Computed values

Calculations on Pt4Cu5Al(001) surface (space group P-1, #2) (11.5 Å thick) with HSEsol yield a theoretical energy gap of 0.0 eV.

With BEEF-vdW, we obtain for Sn-site Ge (GeSn) in 2H-SnS2 (space group P-3m1, #164) (1 out of 9) (remark: doubtful: it includes the strain energy of another functional's geometry) a ΔE_sub of 0.8 eV.

Calculations on Cd substituting for In in ZrRhNiIn (space group F-43m) (1 in 8) with r²SCAN+rVV10 yield a ΔE_sub of 0.6 eV.

With r2SCAN, we obtain for Mg2Hg2STe3 (space group Pm, #6) an E_form of -0.6 eV per atom.

Calculations on KBaHgSb (space group F-43m, #216) with PBEsol (remark: without LO-TO splitting) yield an ω_max(Γ) of 124 cm-1.

Calculations on Hg2SiS4(101) surface (space group I-42m, #121) (15.1 Å thick) with PBEsol yield an electron affinity of 4.7 eV.

With r²SCAN+D3(BJ), we obtain for a sheet of HfTaS2Se2 (space group Cm, #8) (1 ML) an avg. NN distance rNN of 2.528 Å, a vertical distance between the top and bottom atoms of 3.096 Å, a lattice parameter a of 3.547 Å and a unit-cell edge length b of 6.172 Å.

With MACE-MPA-0 (machine-learned potential), we obtain for Be4Zn3CdS2Te6 (space group Fmm2, #42) a G_VRH of 24.24 GPa, an E_VRH of 63.24 GPa, a highest Gamma-point phonon wavenumber of the calculated cell of 518.9 cm-1, a mixing energy relative to Be2Cd2STe3 and Be2Zn2STe3 in the Pmm2 structure of 7.544 meV/atom, a polycrystalline Poisson's ratio ν (Hill average) of 0.305 and a polycrystalline longitudinal sound velocity of 4.170 km s⁻¹.

Calculations on a neutral vacant N site (VN) (site 1 of 3) in GaAl5N3As3 (space group P1, #1) (supercell of 24 atoms) with PBEsol yield a density of states within about 0.4 eV of the Fermi energy of 0.224 states/eV per atom.

With r2SCAN, we obtain for Sn-site Sb (SbSn) (8-fold site) in BaPtSn3 (space group I4mm, #107) (1 out of 15) a density of states within about 0.4 eV of the Fermi energy of 0.326 states/eV per atom.

Calculations on Sr2NiSbO6 (space group Fm-3m, #225) with optB88-vdW yield a V/N of 13 Å³ per atom.

Calculations on Ni2AgCuAl6(11-20) surface (space group P3m1, #156) (6.2 Å thick) with HSE06 (remark: doubtful: it includes the strain energy of another functional's geometry) yield a surface formation energy of 1.3 J/m².

With MS1, we obtain for MnS2 (space group P63mc, #186) a theoretical energy gap of 0.2 eV. As measured, MnS2 (Pa-3) has a band gap of 2.0 eV (approximate value quoted from Zhou et al.).

With r2SCAN, we obtain for Ta2Nb5(0001) surface (space group R-3m, #166) (19.9 Å thick) a theoretical energy gap of 0.0 eV.

Calculations on Hg substituting for Zn in Zn2PN3 (space group Cmc21) (25% Hg) with HSE06 yield a theoretical largest gap near EF of 2.687 eV and a theoretical highest occupied to lowest unoccupied eigenvalue gap of 2.687 eV. Experimentally, undoped Zn2PN3 (Cmc21) has a band gap of 3.7 eV (powder, diffuse reflectance).

With r²SCAN+rVV10, we obtain for a neutral vacant S site (VS) (next to 2 La and 4 Y) in La3Y5S8 (space group R-3m, #166) (32-atom cell, μi = μi(pure element)) a defect formation enthalpy ΔHf of 4.9 eV.

With PBEsol+DMFT, we obtain for a (001) film of NiHfAs2 (thickness ≈ 13 Å, indices referred to the ordered cell, P substituted for the outermost As) a maximum long-time d-shell magnetic moment in the paramagnetic phase of 0.079 Bohr magnetons, a highest instantaneous on-site magnetic moment of the d electrons of 1.006 Bohr magnetons and a quasiparticle mass renormalization of 1.108.

With optB86b-vdW, we obtain for Pt2Ag (space group I41/amd, #141) (remark: doubtful) a density of states within about 0.4 eV of the Fermi energy of 0.388 states/eV per atom.

Calculations on Co substituting for Cu in AgCu2PSe4 (space group I-42m) (1 in 8) with PBEsol yield a total magnetic moment per cell of 2.073 Bohr magnetons and a largest atomic spin magnetic moment of 1.538 Bohr magnetons.

Calculations on In3Al2PAs4 (space group Imm2) with r2SCAN yield a lattice parameter a of 4.153 Å, a unit-cell edge length b of 4.164 Å and a c lattice constant of 29.51 Å.

With PBEsol, we obtain for PbFCl-type GdOCl a lattice parameter a of 3.900 Å and a c lattice constant of 6.649 Å. When it is measured, a = 3.95, c = 6.672 Å (PbFCl type).

With MACE-MPA-0 (machine-learned potential), we obtain for YZrGe (space group I4/mmm, #139) an elastic modulus C44 of 47.87 GPa and a polycrystalline Poisson's ratio ν (Hill average) of 0.244.

With GAM, we obtain for AgNi4Sn (space group F-43m, #216) a V/N of 14 Å³ per atom.

With r2SCAN, we obtain for TaSn2(11-20) surface (space group P6222, #180) (6.2 Å thick) an avg. NN distance rNN of 2.821 Å, a height difference between the highest and lowest nuclei in the film of 5.466 Å and a separation of the closest pair of atoms of 2.714 Å.